DFT results

GaSe (Fm3̄m, No. 225)
functional: PBEsol
volume per atom: 20.0 Å3/atom
measured: GaSe (P63/mmc): volume = 24.24 Å³/atom (diffraction)

Sb₂AsSe₂ (C2/m, No. 12)
functional: r2SCAN
remark: doubtful: the gap is so narrow that the bands may be crossed or inverted
computed smallest valence-to-conduction band gap at the same k-point: 0.294 eV

Sc₅GaN₆ (C2/m, No. 12), biaxially strained by +3% in the (001) plane, cell otherwise fixed
functional: HSE06
remark: doubtful
conduction-band effective mass: 0.33 m₀

Mn₃Ni₂IrSi₆ (C2/m, No. 12)
functional: HSE12s
volume per atom: 10.9 Å3/atom

Mn₂Fe₅Co (P3m1, No. 156)
functional: MEAM (force field)
bulk modulus: 170 GPa

DyInCu₃Au (R3m, No. 160)
functional: GAM
remark: doubtful
average DOS within approximately ±0.2 eV of the Fermi level: 1.989 states/eV per atom

Ga₂Al₂B₃N₇ (R3m, No. 160)
functional: r2SCAN
volumetric mass density: 4.379 g/cm³
average distance from each atom to its closest neighbor: 1.700 Å
unit-cell parameter a: 2.914 Å
lattice constant c: 50.11 Å
d_avg (N site to first-shell neighbours): 1.785 Å

BaLaNiSbO₆ (Cm, No. 8), keeping the BaLaNiBiO₆ lattice
functional: GAM
largest local spin magnetic moment μ_spin: 1.534 Bohr magnetons